Calculated properties

r2SCAN run on Fe₂Co₂PtNi intermetallic (P6mm), periodic 1/1 multilayer finished: theoretical bandgap energy = 0.00 eV
PBEsol run on Mn₂Co₄AlGe (manganese cobalt aluminum germanide) (P4/mmm), periodic 1/1 multilayer finished: mass density = 8.249 g/cm³, nearest-neighbor distance averaged over all atoms = 2.438 Å, unit-cell edge length a = 3.986 Å, cell parameter along the c axis = 5.640 Å, average distance d_avg from Ge to the 8 nearest atoms = 2.434 Å, average distance d_avg from Al to the 8 nearest atoms = 2.449 Å
PET-OMat-S (machine-learned potential) run on ScGaGeTe (P21/m), 2 + 2 superlattice finished: Voigt–Reuss–Hill shear modulus = 18.88 GPa, VRH-averaged elastic modulus E = 47.54 GPa, Poisson's ratio (Voigt–Reuss–Hill average) = 0.259, polycrystalline longitudinal sound velocity = 3.312 km/s, shear sound speed (polycrystalline) = 1.889 km/s, Debye characteristic temperature from elastic data = 214.6 K
LDA run on ZrTiPt2Ni2Cd2 (P-4m2), 1 + 1 superlattice finished: theoretical bandgap energy = 0.00 eV
SCAN+rVV10 run on rutile tungsten dioxide finished: DOS near EF (about ±0.4 eV) = 0.294 states/eV per atom
PET-OMat-S (machine-learned potential) run on Al2S2Te (I41md) finished: elastic tensor component C44 = 17.41 GPa, highest zone-center phonon frequency of the computed cell = 461.5 cm-1, Poisson's ratio (Voigt–Reuss–Hill average) = 0.217, polycrystalline longitudinal sound velocity = 3.910 km/s, shear sound speed (polycrystalline) = 2.351 km/s, Debye characteristic temperature from elastic data = 260.4 K
PBEsol run on Mg₂SiAl₂ (P2/m) finished: mass density = 2.436 g/cm³, nearest-neighbor distance averaged over all atoms = 2.760 Å, average distance d_avg from Si to the 12 nearest atoms = 2.944 Å
SCAN run on ZrRhPdAg intermetallic (Pmmm) finished: volume = 16.1 Å³ per atom
Stillinger-Weber (force field) run on 4H-zinc sulfide finished: volume = 19.7 Å³ per atom; vs observed: volume = 19.81 Å³/atom (4-layer polytype, diffraction)
PBEsol run on VMoMnGe (vanadium molybdenum manganese germanide) (F4̄3m) (remark: not the ground state) finished: volume = 13.1 Å³ per atom
SG4 run on HfWSi (Pnma) finished: volume = 16.2 Å³ per atom
r2SCAN run on TaNi₃Al₂ intermetallic (P4/mmm) finished: unit-cell edge length a = 2.835 Å, cell parameter along the c axis = 9.308 Å, mass density = 9.120 g/cm³, nearest-neighbor distance averaged over all atoms = 2.489 Å, average distance d_avg from Al to the 8 nearest atoms = 2.456 Å
LDA run on Y₂H₂ClI₃ (P3m1) finished: CBM effective mass = 0.83 m_e
PBEsol+SOC run on Ti₄Fe₂IrRh intermetallic (P4/mmm), periodic 1/1 multilayer finished: DOS near EF (about ±0.4 eV) = 0.811 states/eV per atom, max. atomic spin moment ms = 1.108 Bohr magnetons, largest magnitude of the atomic orbital moment μL = 0.013 Bohr magnetons
PBEsol run on MoCoRhAl3 (Pmma), 2 + 2 superlattice finished: theoretical bandgap energy = 0.00 eV
PBEsol run on InSn intermetallic (P6̄m2), periodic 3/3 multilayer finished: volume = 26.0 Å³ per atom
r2SCAN run on TlInSb₄ (thallium indium antimonide) (P6/mmm), periodic 2/2 multilayer finished: enthalpy of formation = 0.13 eV atom⁻¹
GFN1-xTB (tight binding) run on InGaAs₂ (indium gallium arsenide) (P3m1), periodic 2/2 multilayer finished: Debye characteristic temperature from elastic data = 201.3 K
PBEsol run on Zr₈Rh₂CuAg intermetallic (Pmma), periodic 2/2 multilayer finished: DOS near EF (about ±0.4 eV) = 0.657 states/eV per atom
BEEF-vdW run on ZrTiIr₆ intermetallic (R3̄m), periodic 2/2 multilayer (remark: doubtful: it includes the strain energy of another functional's geometry) finished: enthalpy of formation = -0.71 eV atom⁻¹
PET-OMAD-S (machine-learned potential) run on Sc₂Ru intermetallic (P4/mmm) finished: enthalpy of formation = -0.38 eV atom⁻¹
WC run on Sr3MgSe4 (P4/mmm) finished: CBM effective mass = 0.20 m_e
r2SCAN run on TaMnO₂F₄ (P4/mmm), periodic 1/1 multilayer finished: DOS near EF (about ±0.4 eV) = 0.116 states/eV per atom, spin polarization near EF = 52.63 %, max. atomic spin moment ms = 3.658 Bohr magnetons
HSE06+D3 run on TiPt₂Se₃S₃ (R3̄), periodic 2/2 multilayer finished: theoretical bandgap energy = 1.58 eV